Compound & Space group & Case & measured & Functional & Remark & Room-temperature resistivity [μΩ-cm] \\
\hline
MgSc3O & Pmmm & - & - & PBEsol & - & 24.4 \\
body-centered cubic vanadium metal & - & - & resistivity 19 μΩ cm (273 K) & PBEsol & - & 24.2 \\
Hf$_{2}$RuNi & P4/mmm & - & - & PBEsol & - & 33.5 \\
Ba$_{3}$Y & Fm$\bar{3}$m & - & - & PBEsol & - & 63.5 \\
Ru$_{7}$Ir & Fmm2 & - & - & PBEsol & - & 6.9 \\
ZnLaSn & P4/nmm & on the lattice of MgLaSn & - & r²SCAN & - & 158.9 \\
ZrTi$_{3}$C$_{2}$S$_{2}$ & P3m1 & - & - & r²SCAN & - & 18.2 \\
Mg$_{2}$Cu$_{3}$Ge & R$\bar{3}$m & - & - & PBEsol & - & 8.1 \\
Mg$_{4}$Rh$_{3}$Ir & R$\bar{3}$m & - & - & r²SCAN & - & 5.1 \\
AlB2-type zirconium boride & - & under +1.5% shear between [0001] and [1$\bar{1}$00] & unstrained ZrB2 (AlB2-type hexagonal, P6/mmm): resistivity 10 μΩ cm (ceramic, 300 K, four-probe ac resistivity) & r²SCAN & - & 5.2 \\
Nb$_{6}$RuAu & Pm$\bar{3}$ & - & - & r²SCAN & - & 57.9 \\
LuCu4Ga & Cmmm & - & - & r²SCAN & - & 9.5 \\
ZnZr$_{3}$N$_{4}$ & I4/mmm & at the lattice parameters of MgZr$_{3}$N$_{4}$ & - & PBEsol & - & 26.0 \\
LaPdNiP$_{2}$ & I$\bar{4}$m2 & - & - & r²SCAN & - & 36.2 \\
MgSc$_{2}$CSb & P4/mmm & - & - & r²SCAN & - & 36.8 \\
T′-phase lanthanum copper oxide & - & (001) biaxial strain, ε = +1% & - & r²SCAN & - & 38.9 \\
Sr$_{2}$CuNi$_{2}$ & Immm & - & - & PBEsol & - & 17.9 \\
Ca$_{2}$PdRh & Fm$\bar{3}$m & - & - & r²SCAN & - & 4.5 \\
La2Pd2SiAs & P-6m2 & - & - & r²SCAN & - & 42.9 \\
BaLaAu$_{2}$Zn$_{2}$ & P$\bar{3}$m1 & - & - & PBEsol & - & 28.1 \\
Zr$_{2}$ZnIn & Pmmm & - & - & r²SCAN & - & 30.0 \\
ScIr$_{2}$In & Fm$\bar{3}$m & - & - & PBEsol & - & 8.0 \\
Mo$_{3}$Rh$_{2}$Pt & P4/mmm & - & - & r²SCAN & - & 12.5 \\
CaMgZn2Al2 & P-3m1 & on the lattice of BaMgZn2Al2 & - & r²SCAN & - & 26.8 \\
ordered Ti$_{0.25}$Hf$_{0.75}$B & Pmm2 & - & - & r²SCAN & - & 19.8 \\
Hf$_{2}$CTe & R$\bar{3}$m & - & - & PBEsol & - & 29.2 \\
CaCu$_{2}$Zn$_{2}$ & I4/mmm & - & - & r²SCAN & - & 10.6 \\
CaPtSiGe$_{2}$ & I4mm & - & - & PBEsol & - & 20.8 \\
rock-salt niobium(IV) carbide & Fm$\bar{3}$m & (110) biaxial strain, ε = -1% & unstrained NbC (Fm-3m): resistivity 35 μΩ cm (295 K, handbook value) & r²SCAN & doubtful & 22.2 \\
HfTiSi2 & Pmn21 & - & - & r²SCAN & - & 21.9 \\
TiZr5C3 & R3 & on the lattice of TiTa5C3 & - & PBEsol & - & 46.4 \\
HfVW$_{2}$ & Cmmm & - & - & PBEsol & - & 16.9 \\